Computed values

compound & symmetry & functional & volume per atom [A^3/atom] & experiment \\
\hline
PdTl$_{2}$Br$_{6}$ & #225 & hybrid DFT (HSE06) & 31.5 & - \\
Mg2SiO4 & Fd-3m & rigid-ion Morse (force field) & 9.7 & volume 9.36 Å³/atom (diffraction) \\
Mg2Zn3S5 & I-4m2 & SevenNet-0 (machine-learned potential) & 21.4 & - \\
Y6CoNiTe2 & Pm & MACE-MPA-0 (machine-learned potential) & 26.2 & - \\